Calculations on zincblende beryllium monosulfide (F-43m) with DD-r2SCANH yield a calculated band gap of 4.78 eV. Measurements on it find a band gap of 5.5 eV.
Calculations on Y3GaTe2 (C2/m) with DFT-HSE06 yield a calculated band gap of 0.00 eV.
With r2SCAN+D4, we obtain for I2PTh2 (P-3m1) a calculated band gap of 0.00 eV.
Calculations on AlNOZn (P3m1) with DFT-r2SCAN yield a calculated band gap of 2.84 eV.
Calculations on CuRhS4Sn (Imma) with DFT-HSE06 yield a calculated band gap of 1.56 eV.
With G0W0 with spin-orbit coupling, we obtain for Ga2S2Te (I4_1md) a calculated band gap of 3.40 eV.
With an optimally tuned hybrid with spin-orbit coupling, we obtain for CdF5In (C2/c) a calculated band gap of 8.27 eV.
With DFT-HSE06, we obtain for sodium carbodiimide (C2/m) a calculated band gap of 4.52 eV.
Calculations on tetragonal yttrium oxide fluoride with DFT-HSE06 yield a calculated band gap of 6.67 eV. In the lab, YOF (R-3m) shows a band gap of 7.2 eV (powder).
Calculations on AsCu4O32W8Y3 (C2) with HSEsol yield a calculated band gap of 2.28 eV.
Calculations on lanthanum orthoantimonate (C2/c) with DFT-HSE06 yield a calculated band gap of 4.27 eV.
Calculations on B2InO6Y (R-3) with r2SCAN+rVV10 yield a calculated band gap of 4.71 eV.
With DFT-HSE06, we obtain for KCu2NbS4 (Ama2) a calculated band gap of 2.73 eV.
Calculations on C2HoMo (Pnma) with DFT-r2SCAN (remark: 4f levels left out) yield a calculated band gap of 0.00 eV.
Calculations on Sr2TiO4 (Pbam) with DFT-HSE06 yield a calculated band gap of 4.33 eV. Measurements on Sr2TiO4 (I4/mmm) find an optical gap of 3.46 eV (from a Tauc plot for an indirect gap, at an unstated temperature, by diffuse reflectance, on a powder).
Calculations on scandium trihydroxide (R-3) with DFT-HSE06 yield a calculated band gap of 7.16 eV.